First-principles data

[DFT-HSE06] Sc₃InS₆ (scandium indium sulfide) (R3, no. 146): computed E_g (direct) = 2.85 eV, computed band-gap energy (incl. SOC) = 2.39 eV, theoretical density = 3.43 g cm⁻³, signed distance to the hull of all other phases (positive above) = 49 meV per atom
[PBE0] Y₅AlTiSi₅O₂₁ (P1, no. 1): computed E_g (direct) = 6.67 eV, theoretical density = 3.98 g cm⁻³, signed distance to the hull of all other phases (positive above) = 36 meV per atom
[DFT-HSE06] Ba₂CrS₄ (barium chromium sulfide) (Pnma, no. 62): computed E_g (direct) = 1.69 eV, computed band-gap energy (incl. SOC) = 1.50 eV
[DFT-HSE06] ZnHfN₂ (zinc hafnium nitride) (P3m1, no. 156): computed E_g (direct) = 3.73 eV
[DFT-r2SCAN] BaBeO2 (Cmce): computed E_g (direct) = 4.72 eV
[DFT-HSE06] GaS (gallium sulfide) (C2/m, no. 12): computed E_g (direct) = 2.91 eV, computed band-gap energy (incl. SOC) = 2.88 eV [observed: GaS (P63/mmc): smallest direct gap = 2.79 eV (powder, diffuse reflectance); GaS (phase not stated): band gap = 2.5 eV (indirect, bulk)]
[DFT-HSE06] Tl₁₀Sr₁₂O₁₇ (thallium strontium oxide) (C2/m, no. 12): computed E_g (direct) = 2.95 eV, theoretical density = 7.05 g cm⁻³
[DFT-HSE06] Sc2HfO5 (Cmcm): computed E_g (direct) = 6.71 eV, theoretical density = 5.40 g cm⁻³, signed distance to the hull of all other phases (positive above) = 0 meV per atom
[r2SCANh] Ba₇Ge₂S₆ (Imm2, no. 44): computed E_g (direct) = 1.89 eV, computed band-gap energy (incl. SOC) = 1.57 eV, theoretical density = 4.33 g cm⁻³, signed distance to the hull of all other phases (positive above) = 81 meV per atom
[DFT-HSE06] Mg2Al2O5 (C2/m): computed E_g (direct) = 6.04 eV, theoretical density = 3.58 g cm⁻³, signed distance to the hull of all other phases (positive above) = 67 meV per atom
[DFT-HSE06] Mn₂SnO₆ (manganese tin oxide) (P-31m, no. 162): computed E_g (direct) = 3.20 eV
[DFT-HSE06] BiGa2S4 (P4/nnc): computed E_g (direct) = 3.44 eV, computed band-gap energy (incl. SOC) = 2.40 eV